Simulation summary

1. tetragonal NaAlPo$_{2}$ in No. 140: r²SCAN+D3(BJ)-ATM V/N 31 A^3/atom
2. monoclinic scandium vanadate in No. 13: DFT (PBEsol) V/N 10 A^3/atom; vs expt.: ScVO4 (I41/amd): volume = 11.79 Å³/atom (296 K, diffraction)
3. PdCu4 in I4/m, +1.5% uniaxial strain along [001]: vdW-DF-C09 V/N 12 A^3/atom; vs expt.: unstrained PdCu4 (P42/m): volume = 12.44 Å³/atom (diffraction)
4. rhombohedral Mo$_{3}$Te$_{5}$Se in No. 146: r²SCAN+rVV10 V/N 25 A^3/atom
5. HfPd5 in Cmmm: HSE12s V/N 16 A^3/atom
6. orthorhombic ScIrGa$_{2}$ in No. 63, +3% uniaxial strain parallel to [010]: PET-OMat-S (machine-learned potential) V/N 17 A^3/atom
7. tetragonal PdAu$_{2}$In in No. 123: DFT (r2SCAN) V/N 17 A^3/atom
8. rhombohedral K$_{2}$FCl in No. 166: hybrid DFT (HSE06) V/N 25 A^3/atom
9. rhombohedral TiSnPtS$_{6}$ in No. 146, +1.2% (0001) biaxial strain: rVV10 V/N 22 A^3/atom
10. tetragonal Mg$_{4}$SeTe$_{3}$ in No. 121, -1.6% (001) biaxial strain: DFT (r2SCAN) V/N 31 A^3/atom
11. trigonal LaAgCdSb$_{2}$ in No. 156: SCAN+rVV10 V/N 28 A^3/atom
12. trigonal Ba$_{2}$Rh in No. 164: HISS+SOC V/N 45 A^3/atom